{"formula": "Hf4CTe5", "sg": "C2/m, no. 12", "xc": "HSE06 hybrid DFT", "calculated band gap [eV]": 0.0}
{"formula": "sodium uranium tantalum oxide Na2UTaO6", "sg": "P4mm, no. 99", "xc": "HSE06 hybrid DFT", "calculated band gap [eV]": 3.8}
{"formula": "sodium lithium chromium chloride NaLiCrCl6", "sg": "P312, no. 149", "xc": "HSE06 hybrid DFT", "calculated band gap [eV]": 0.8}
{"formula": "La4C2Cl5", "sg": "Immm", "xc": "r2SCAN+rVV10", "calculated band gap [eV]": 0.0}
{"formula": "C4H16In2N2Sb2Se7", "sg": "C2/c, no. 15", "xc": "HSE06 hybrid DFT", "calculated band gap [eV]": 3.0}
{"formula": "Ti-Cu-Zn compound TiCu3Zn4", "sg": "P4/mmm, no. 123", "xc": "r2SCAN meta-GGA", "calculated band gap [eV]": 0.0}
{"formula": "Rb2Si3B2O10", "sg": "Fdd2, no. 43", "xc": "HSE06 hybrid DFT", "calculated band gap [eV]": 7.3}
{"formula": "cubic K2SnBr6", "sg": "Fm-3m", "xc": "HSE06 hybrid DFT", "calculated band gap [eV]": 2.2}
{"formula": "potassium silver thorium telluride K2Ag2ThTe4", "sg": "C2/m, no. 12", "xc": "HSE06 hybrid DFT", "calculated band gap [eV]": 1.1}
{"formula": "barium samarium indium selenide Ba2SmInSe5", "sg": "Cmc2_1, no. 36", "xc": "HSE06 hybrid DFT", "remark": "4f levels left out", "calculated band gap [eV]": 2.0}
{"formula": "lithium cadmium iron chloride Li2CdFeCl6", "sg": "P1, no. 1", "xc": "HSE06 hybrid DFT", "calculated band gap [eV]": 3.8}
{"formula": "Ba6Sb2PSe", "sg": "P2_1/c, no. 14", "xc": "r2SCAN+rVV10", "calculated band gap [eV]": 0.0}
{"formula": "Ca2La4Sb3O2", "sg": "I4/mmm, no. 139", "xc": "r2SCAN+rVV10", "calculated band gap [eV]": 0.0}
{"formula": "indium selenide bromide", "sg": "C2/m, no. 12", "xc": "HSE06 hybrid DFT", "calculated band gap [eV]": 2.3}
{"formula": "half-Heusler TaIrGe", "xc": "r2SCAN meta-GGA", "calculated band gap [eV]": 1.2, "measured": "band gap 1.64 eV (cubic half-Heusler (LiAlSi-type), ceramic, 300 K, UV-vis diffuse reflectance)"}
{"formula": "Nd2NiO4", "sg": "I4/mmm", "xc": "HSE06 hybrid DFT", "remark": "4f levels left out", "calculated band gap [eV]": 2.4}
{"formula": "NbP4S10Cl5", "sg": "P-1, no. 2", "xc": "HSE06 hybrid DFT", "calculated band gap [eV]": 2.0}
{"formula": "C20H14I2N4O2", "sg": "P-1", "xc": "HSE06 hybrid DFT", "calculated band gap [eV]": 3.2}
{"formula": "DySbI6", "sg": "C2, no. 5", "xc": "r2SCAN+rVV10", "remark": "4f levels left out", "calculated band gap [eV]": 2.6}
{"formula": "barium strontium aluminum phosphide BaSr2Al2P4", "sg": "C2/m, no. 12", "xc": "r2SCAN+rVV10", "calculated band gap [eV]": 0.7}
{"formula": "SrPtSb", "sg": "P63/mmc", "xc": "r2SCAN+rVV10", "calculated band gap [eV]": 0.0}
{"formula": "thallium praseodymium terbium sulfide Tl3Pr2TbS6", "sg": "C2/m, no. 12", "xc": "HSE06 hybrid DFT", "remark": "4f levels left out", "calculated band gap [eV]": 2.2}
{"formula": "francium rhodium chloride Fr3RhCl6", "sg": "C2/m, no. 12", "xc": "r2SCAN+rVV10", "calculated band gap [eV]": 2.2}
{"formula": "cesium sodium neptunium selenide Cs2Na2NpSe4", "sg": "C2/m, no. 12", "xc": "HSE06 hybrid DFT", "calculated band gap [eV]": 2.0}
{"formula": "gold chloride Au2Cl3", "sg": "Fdd2, no. 43", "xc": "r2SCAN+rVV10", "calculated band gap [eV]": 0.3}
{"formula": "radium vanadium fluoride RaV2F6", "sg": "P-31m, no. 162", "xc": "HSE06 hybrid DFT", "calculated band gap [eV]": 3.1}
{"formula": "rubidium plutonium bromide RbPu3Br8", "sg": "Pm-3m, no. 221", "xc": "HSE06 hybrid DFT", "calculated band gap [eV]": 0.0}
{"formula": "Hf-Cu-Ga compound HfCuGa", "sg": "P-6m2, no. 187", "xc": "r2SCAN meta-GGA", "calculated band gap [eV]": 0.0}
{"formula": "silver manganese sulfide AgMn2S4", "sg": "P2/m, no. 10", "xc": "HSE06 hybrid DFT", "calculated band gap [eV]": 0.0}
{"formula": "Ni2GaSeS2", "sg": "P1", "xc": "HSE06 hybrid DFT", "calculated band gap [eV]": 1.2}
{"formula": "C36H30As2N2O4Pd", "sg": "P-1, no. 2", "xc": "HSE06 hybrid DFT", "calculated band gap [eV]": 3.8}
{"formula": "C39H32CuIOP2", "sg": "P1, no. 1", "xc": "r2SCAN+rVV10", "calculated band gap [eV]": 2.5}